First-principles data

formula; space group; system; functional; remark; cell volume per atom [Å3/atom]; measured
1T-TaSe2; -; -2% biaxial strain in the (0001) plane; rev-vdW-DF2; -; 21; unstrained TaSe2 (P63/mmc): volume 21.58 Å³/atom (diffraction)
hexagonal FeI3O9; #173; -; PBE+U; -; 16; -
orthorhombic MgCl2; #58; -; SevenNet-0 (machine-learned potential); -; 23; MgCl2 (P-3m1): volume 22.68 Å³/atom (diffraction)
rhombohedral VCrCl6; #146; -; rev-vdW-DF2; -; 22; -
monoclinic Ta2O5; #12; -; DFT-PBEsol; doubtful: it relaxed to a cell whose proportions differ from the given one's by over 8%; 17; Ta2O5 (Pmmm): volume 12.73 Å³/atom (diffraction)
rhombohedral NbZrCSi; #160; -; DFT-PBEsol; -; 15; -
CaAl2Si2-type Cd2BaAs2; #164; -; DFT-PBE; -; 28; -
orthorhombic AlB7N8; #44; -; GFN1-xTB (tight binding); doubtful: it relaxed to a cell whose proportions differ from the given one's by over 8%; 11; -
tetragonal Ni3Pt3CoMn; #115; -; PET-OMat-S (machine-learned potential); -; 13; -
TiPtP2Cl2; P2/m; -; MACE-MPA-0 (machine-learned potential); -; 20; -
Ba2ScTaO6; P4/mmm; +1% biaxial strain in the (110) plane; PET-OMat-S (machine-learned potential); -; 15; -
AlB2-type VB2; #191; -; optB88-vdW; -; 8; volume 7.93 Å³/atom (295 K, diffraction)
hexagonal SnGe; #186; at 0.5 GPa; PET-OMat-S (machine-learned potential); -; 30; -
cubic SnTe2; #227; -; DFT-PBEsol; -; 30; -
rhombohedral Ga3InP4; #160; +1.6% biaxial strain in the (11-20) plane; DFT-PBEsol; -; 22; -
orthorhombic Zr2SrBaO6; #25; -1.5% biaxial strain in the (001) plane; DFT-r2SCAN; -; 14; -